First-principles data

vacancy-ordered double perovskite Cs2TeCl6 by PBE0@PBE => theoretical Eg 4.1 eV [lab value: optical gap = 3.15 eV (powder, 300 K, UV-vis absorption)]
Ga2TeS (C2/m), sheet, 1 layer by DFT (LDA) => VBM depth below vacuum 5.6 eV
Ru2NiCuAl4 (Cm, #8), Co_Ni center, 1 in 4 by DFT-HSE06 (remark: doubtful: it includes the strain energy of another functional's geometry) => ΔE_sub 0.7 eV
LaZnGa3 (I4mm, #107) by DFT-r2SCAN => cell parameter a 4.367 Å, unit-cell edge length c 10.41 Å
Sc2Pd5Au5 (C2/m, #12), Cd_Au center (next to 4 Au, 6 Pd and 2 Sc), 1 in 15 by HSE12s => N(E) within ~0.4 eV of EF 0.252 states/eV per atom
ScIr2Ga7 (Fmmm, #69), Hg_Ga center (4-fold site), 1 in 21 by DFT-r2SCAN => N(E) within ~0.4 eV of EF 0.410 states/eV per atom
Y2Rh2Zn (Immm), (010) surface, 11.6 Å film by DFT-HSE06 (remark: doubtful: it includes the strain energy of another functional's geometry) => surface energy 1.4 J/m^2
(11-20)-oriented PtNiF2 surface (R-3m, #166), 7.0 Å film by DFT-HSE06 => magnetic moment 0.7 μB per atom
CaCu3O4 (Pm-3n, #223) by DFT-HSE06 => N(E) within ~0.4 eV of EF 0.311 states/eV per atom
(0 0 1)-oriented Co2Cu2Al surface (I4/mmm, #139), 7.1 Å film by DFT-HSE06 (remark: doubtful: the run may have ended in a false, metastable or unconverged electronic or spin state) => N(E) within ~0.2 eV of EF 0.447 states/eV per atom, near-EF spin polarization -39.80 %, largest local spin magnetic moment μ_spin 1.620 Bohr magnetons
MgYAg6 (C2/m, #12), neutral v_Ag center (next to 8 Ag, 1 Mg and 3 Y), 32-atom cell by DFT-PBEsol => N(E) within ~0.4 eV of EF 0.405 states/eV per atom
(1 0 0)-oriented Mg2Si surface (P4/nmm, #129), 10.3 Å film by DFT-PBEsol => N(E) within ~0.2 eV of EF 0.363 states/eV per atom
Co2Pd6Ni (Fmmm), (100) surface, 5.7 Å film by EAM (force field) => surface energy 1.7 J/m^2
Pt6Ir4AlCo (Amm2, #38) by optB88-vdW (remark: not the ground state; doubtful: it includes the strain energy of another functional's geometry) => formation enthalpy -0.1 eV/atom
Fe3Sn (P63/mmc, #194), vanadium atom occupying a Sn lattice site, 1 in 6 by DFT-r2SCAN (remark: doubtful) => N(E) within ~0.4 eV of EF 0.687 states/eV per atom, near-EF spin polarization -45.34 %, total spin magnetic moment of the cell 41.95 Bohr magnetons, largest local spin magnetic moment μ_spin 2.555 Bohr magnetons
HfCo2P2 (P-3m1, #164), neutral N_i center, 30-atom cell by DFT-PBEsol => N(E) within ~0.4 eV of EF 0.616 states/eV per atom